Simulation summary

lithium magnesium tin selenide (Li2MgSnSe4) (space group P2/m); PBEsol; lowest optical phonon at the zone centre (negative if imaginary): 54.98 cm⁻¹
Y4Se3SCl4 (space group Fmm2), +2.25% shear strain between [100] and [001]; HSE06+D3(BJ) (remark: without LO-TO splitting); highest zone-center phonon frequency: 291 cm⁻¹
TeSe2 (space group C2); r2SCAN+D3(BJ); volume: 29.0 Å³ per atom
lanthanum cobalt phosphide (LaCoP) (space group I4_1md), -0.8% biaxial strain in the (001) plane; BEEF-vdW; density of states within about 0.2 eV of the Fermi level: 0.977 states/eV per atom; energy relative to the unstrained cell: 1.321 meV/atom; mean in-plane stress, positive in tension: -1.436 GPa
AgSbF4 (space group P4/mmm); TPSSh; calculated band gap: 2.70 eV
beryllium silver tin sulfide (BeAg2SnS4) (space group I-42m); r2SCAN; hole mass (harmonic mean over directions): 0.388 m_e
Ga3In2P4Sb (space group Imm2); HSE06; formation energy: -0.34 eV per atom
BaRa3F8 (space group Pm-3m); PBEsol; static dielectric constant: 8.5
Rh2CdGa3 intermetallic (space group Fmmm); PBEsol (remark: without LO-TO splitting); highest zone-center phonon frequency: 295 cm⁻¹
TlAlPAs (space group R3m); r2SCAN; formation energy: -0.24 eV per atom
Ti7MnGe4 (space group C2/m), +0.8% biaxial strain in the (001) plane; PBEsol; density of states within about 0.4 eV of the Fermi level: 0.735 states/eV per atom; energy relative to the unstrained cell: 2.166 meV/atom; mean in-plane stress, positive in tension: 2.735 GPa
NaTaOCl4 (space group C2), -0.8% biaxial strain in the (100) plane; LDA; energy relative to the unstrained cell: 1.607 meV/atom; mean in-plane stress, positive in tension: -1.479 GPa
ScFeCo2C (space group P4/mmm); r2SCAN (remark: doubtful); volume: 11.0 Å³ per atom
SrO3 (space group Aea2), at 10 GPa; HSE06+BSE; binding energy of the lowest direct exciton: 2.202 eV
PbZn3Se2Te2 (space group Cm); MS0 (remark: doubtful: it includes the strain energy of another functional's geometry); formation energy: -0.42 eV per atom
HfSeTe (space group P63mc); rVV10; volume: 29.1 Å³ per atom
PdNiCuGa intermetallic (space group I-4m2); PBEsol; resistivity at 300 K: 4.2 μΩ cm
potassium silver hafnium fluoride (KAgHfF6) (space group P312); HSE06; bulk modulus: 21 GPa
Sc2TeS (space group R3m), +2% biaxial strain in the (11-20) plane, other dimensions held; HSE06; calculated band gap: 0.00 eV
cesium potassium sodium telluride (CsKNa2Te2) (space group P-3m1); r2SCAN; mean electron effective mass: 0.25 electron masses
ordered Sn0.5Ge0.2Si0.3 (space group Imm2); LDA; formation energy: 0.12 eV per atom
CaCd2ZnTe4 (space group R3m); PBE0; calculated smallest direct gap: 2.457 eV
potassium thallium lead bromide (KTlPb2Br6) (space group R3); r2SCAN; mean electron effective mass: 0.83 electron masses
titanium selenide (Ti2Se) (space group P6_3/mmc), on the lattice of Zr2Se; MACE-MPA-0 (machine-learned potential) (remark: without LO-TO splitting); highest zone-center phonon frequency: 153 cm⁻¹
MgHg2ZnTe2S2 (space group Fmm2); HSE06; volume: 28.1 Å³ per atom
Rb2KPdCl6 (space group I4/m); vdW-DF3-opt1; calculated band gap: 0.00 eV
Ag2Te (space group P63/mmc); PBEsol; density: 8.793 g/cm³; mean distance to the nearest neighbour: 2.906 Å; lattice constant a: 5.033 Å; lattice constant c: 5.912 Å; mean distance from the Ag site to its 6 nearest neighbours: 2.906 Å [measured: Ag2Te (hessite, P21/c): density 8.5 g/cm³]
ordered MgSe0.5Te0.5 (space group P3m1); HSE06; calculated band gap: 2.63 eV
fluorite-type CoSi2, +2.25% shear strain between [110] and [001]; GFN1-xTB (tight binding); energy relative to the unstrained cell: 1.279 meV/atom; shear stress: 1.253 GPa
magnesium zinc oxide (Mg2ZnO3) (space group Immm); r2SCAN; lattice constant a: 2.992 Å; lattice constant b: 4.223 Å; lattice constant c: 8.963 Å; density: 4.751 g/cm³; mean distance to the nearest neighbour: 2.100 Å
palladium antimonide (PdSb2) (space group Pnnm), +2.4% uniaxial strain along [010]; PET-OMAD-S (machine-learned potential); volume: 23.5 Å³ per atom [measured: unstrained PdSb2 (Pa-3): volume 22.45 Å³/atom (diffraction)]
Cd3HgS2Se2 (space group R3m); Stillinger-Weber (force field) (remark: without LO-TO splitting); highest zone-center phonon frequency: 357 cm⁻¹